LiHgB<sub>2</sub>C<sub>2</sub> in P-3m1, trigonal was studied in PBE+D4, where its theoretical E<sub>gap</sub> equals 0.00 eV.
CSi<sub>3</sub>O<sub>8</sub> in Cmmm, orthorhombic was studied in PBE0@PBE, where its theoretical E<sub>gap</sub> equals 4.89 eV.
the sodium iron oxide Na<sub>4</sub>FeO<sub>3</sub> in Cc, monoclinic (uniaxial [001] strain of +2%, laterally clamped) was studied in GGA-PBEsol, where its theoretical E<sub>gap</sub> equals 0.39 eV.
Ti<sub>2</sub>CN in R-3m, rhombohedral ((0001)-plane biaxial strain: +3%) was studied in WC, where its theoretical E<sub>gap</sub> equals 0.00 eV.
Within HSE, alpha-PbO2-type TiO<sub>2</sub> is found to have a theoretical E<sub>gap</sub> of 4.03 eV. When TiO2 (Pbcn) is measured, the optical gap is 3.18 eV (nanostructure, roughly, taken as an indirect gap, at an unstated temperature, by EELS and diffuse reflectance, on a nanocrystalline powder).
GeSi<sub>2</sub> in P-3m1, trigonal (+1.2% uniaxial deformation along [1-100]) was studied in GGA-PBEsol (remark: doubtful: the k-points may have missed a band edge, or a crossing of bands), where its theoretical E<sub>gap</sub> equals 0.46 eV.
Within DFT-LDA, In<sub>2</sub>AlP<sub>2</sub>Sb in I4mm, tetragonal is found to have a theoretical E<sub>gap</sub> of 0.00 eV.
Within GGA-PBEsol, Al3GaAs4 in P-43m (+1.5% biaxial strain in the (111) plane) is found to have a theoretical E<sub>gap</sub> of 0.79 eV. In experiments on unstrained Ga0.25Al0.75As (alloy, F-43m), the band gap is 2.0 eV (300 K, indirect, Schottky barrier photoresponse).